First-principles data

Compound & Symmetry & Case & Functional & Remark & Calculated band gap [eV] & measured \\
\hline
TaOBr$_2$I & C2/m, #12 & - & LDA & - & 1.48 & - \\
LuCuO$_3$ & Pnma, #62 & (100) surface plane, 9.1 Å thick layer & HSE12s+SOC & - & 2.10 & - \\
GaAl$_3$BAs$_5$ & Imm2, #44 & (100) surface plane, 3.9 Å thick layer & r2SCAN & - & 1.56 & - \\
MoSi2-type OsAl$_2$ & - & (001) surface plane, 8.3 Å thick layer & HSE12 & - & 0.00 & - \\
W2Rh3Zn & P4/mmm & (110) surface, 7.8 Å film & r²SCAN+SOC & - & 0.00 & - \\
AgCuCdSnSe$_4$ & C2, #5 & - & sX-LDA & - & 0.58 & - \\
ZnP$_2$ & Pna2$_1$, #33 & (100) surface plane, 18.4 Å thick layer & HISS & - & 2.44 & bulk ZnP2 (P41212): band gap = 2.18 eV (single crystal, 293 K) \\
KLiO & Cmce, #64 & (001) surface plane, 9.6 Å thick layer & r2SCAN & - & 2.48 & - \\
La$_2$AuAl$_6$Ge$_4$ & R-3m, #166 & (10-11) surface plane, 3.7 Å thick layer & r2SCAN & - & 0.00 & - \\
RbTlIn$_2$Cl$_4$ & P2/m, #10 & - & PBEsol0+SOC & - & 3.17 & - \\
Ba$_4$Ti$_3$SnS$_{12}$ & I4mm, #107 & - & PBEsol & doubtful: the gap is so narrow that the bands may be crossed or inverted & 0.13 & - \\
TaW$_4$Mo$_4$ & I4/mmm, #139 & (100) surface plane, 14.2 Å thick layer & HSE06 & - & 0.00 & - \\